Calculated properties

Pb$_2$ZrRuO$_6$ [P4mm], 7.5 GPa | GGA-PBEsol | cell parameter a: 5.641 angstrom | c lattice constant: 3.982 angstrom | calculated density: 9.207 g/cm3 | mean nearest-neighbour (NN) spacing: 2.094 angstrom | average of the 6 shortest interatomic distances from the Ru site: 1.959 angstrom
Ga2AlN3 [P3m1], -1.2% uniaxial strain along [11-20] | LDA | cell parameter a: 3.130 angstrom | c lattice constant: 15.28 angstrom | calculated density: 5.385 g/cm3 | mean nearest-neighbour (NN) spacing: 1.898 angstrom | minimum first-shell distance around Ga: 1.911 angstrom | maximum first-shell Ga–neighbour separation r$_{max}$: 1.940 angstrom
ordered Ge$_{0.1}$Si$_{0.9}$ [R3m] | GGA-PBE | cell parameter a: 3.885 angstrom | c lattice constant: 47.56 angstrom | calculated density: 2.608 g/cm3 | mean nearest-neighbour (NN) spacing: 2.371 angstrom | minimum first-shell distance around Ge: 2.394 angstrom | maximum first-shell Ge–neighbour separation r$_{max}$: 2.423 angstrom
ordered Ta$_{0.5}$Nb$_{0.5}$As$_{0.5}$P$_{0.5}$ [Imm2], -1.2% equibiaxial strain in (010) | GGA-PBEsol | cell parameter a: 3.306 angstrom | unit cell dimension b: 3.444 angstrom | c lattice constant: 11.30 angstrom | calculated density: 9.800 g/cm3 | mean nearest-neighbour (NN) spacing: 2.526 angstrom | minimum first-shell distance around P: 2.494 angstrom
TaNb$_5$C$_3$N$_3$ [Cm] | GGA-PBEsol | cell parameter a: 16.18 angstrom | unit cell dimension b: 3.120 angstrom | c lattice constant: 5.434 angstrom | calculated density: 9.293 g/cm3 | mean nearest-neighbour (NN) spacing: 2.183 angstrom | β (conventional cell): 109.6 °
zinc-blende ZnS [F-43m] | GGA-PBEsol | cell parameter a: 5.356 angstrom | calculated density: 4.211 g/cm3 | mean nearest-neighbour (NN) spacing: 2.319 angstrom | minimum first-shell distance around Zn: 2.319 angstrom | maximum first-shell Zn–neighbour separation r$_{max}$: 2.319 angstrom [experimental value: a = 5.423 Å (sphalerite, containing 0.16 wt% Fe), density = 4.08 g/cm³ (zincblende, theoretical (fully dense))]
CaGa$_4$O$_7$ [C2/c], +2% equibiaxial strain in (001) | GGA-PBE | cell parameter a: 13.54 angstrom | unit cell dimension b: 9.407 angstrom | c lattice constant: 5.617 angstrom | calculated density: 4.153 g/cm3 | mean nearest-neighbour (NN) spacing: 1.901 angstrom | minimum first-shell distance around Ca: 2.342 angstrom
tetragonal scheelite NaO$_4$I | GGA-PBE | cell parameter a: 5.433 angstrom | c lattice constant: 12.21 angstrom | calculated density: 3.943 g/cm3 | mean nearest-neighbour (NN) spacing: 1.932 angstrom | minimum first-shell distance around I: 1.802 angstrom | maximum first-shell I–neighbour separation r$_{max}$: 1.802 angstrom [experimental value: a = 5.331, c = 11.954 Å (tetragonal), density = 4.17 g/cm³]
AgAlNF [P3m1] | PBE+D3(BJ) | cell parameter a: 3.510 angstrom | c lattice constant: 5.838 angstrom | calculated density: 4.474 g/cm3 | mean nearest-neighbour (NN) spacing: 1.959 angstrom
alpha-GeTe, +1.5% equibiaxial strain in (0001) | GGA-PBE | cell parameter a: 4.290 angstrom | c lattice constant: 10.77 angstrom | calculated density: 5.814 g/cm3 | mean nearest-neighbour (NN) spacing: 2.873 angstrom | minimum first-shell distance around Te: 2.873 angstrom | maximum first-shell Te–neighbour separation r$_{max}$: 2.873 angstrom [experimental value: unstrained GeTe (R3m): a = 4.173, c = 10.691 Å (300 K, diffraction); unstrained GeTe (rhombohedral, low-temperature, R3m): density = 6.2 g/cm³ (experimental density)]
ordered Sn$_{0.5}$Ge$_{0.25}$Si$_{0.25}$O$_2$ [Pm], -3% equibiaxial strain in (001) | GGA-PBEsol | cell parameter a: 4.369 angstrom | unit cell dimension b: 2.925 angstrom | c lattice constant: 9.482 angstrom | calculated density: 6.388 g/cm3 | mean nearest-neighbour (NN) spacing: 1.892 angstrom | minimum first-shell distance around Si: 1.771 angstrom
α-Ga$_2$O$_3$ [R$\bar{3}$c], -1.2% equibiaxial strain in (0001) | r²SCAN | cell parameter a: 4.926 angstrom | c lattice constant: 13.56 angstrom | calculated density: 6.554 g/cm3 | mean nearest-neighbour (NN) spacing: 1.914 angstrom | minimum first-shell distance around Ga: 1.914 angstrom | maximum first-shell Ga–neighbour separation r$_{max}$: 2.062 angstrom [experimental value: unstrained Ga2O3 (corundum, R-3c): a = 4.982, c = 13.439 Å; unstrained Ga2O3 (α (corundum), R-3c): density = 6.4762 g/cm³ (297 K, X-ray density)]
Bi$_3$SbSe$_6$, nanosheet | LDA | cell parameter a: 4.041 angstrom | unit cell dimension b: 7.011 angstrom | mean nearest-neighbour (NN) spacing: 2.822 angstrom | thickness excluding van der Waals radii: 6.923 angstrom
Si7C4Ge3 [Cm], +1.5% uniaxial strain along [001] | GGA-PBE | cell parameter a: 25.08 angstrom | unit cell dimension b: 3.336 angstrom | c lattice constant: 4.948 angstrom | calculated density: 3.783 g/cm3 | mean nearest-neighbour (NN) spacing: 2.023 angstrom | minimum first-shell distance around Si: 1.904 angstrom
Ge5Si3 [P3m1] | r²SCAN | cell parameter a: 3.935 angstrom | c lattice constant: 12.92 angstrom | calculated density: 4.286 g/cm3 | mean nearest-neighbour (NN) spacing: 2.403 angstrom
ordered Hf$_{1.5}$Zr$_{1.5}$O [C2], -2% equibiaxial strain in (001) | GGA-PBEsol | cell parameter a: 9.412 angstrom | unit cell dimension b: 5.436 angstrom | c lattice constant: 5.203 angstrom | calculated density: 10.49 g/cm3 | mean nearest-neighbour (NN) spacing: 2.215 angstrom | minimum first-shell distance around O: 2.200 angstrom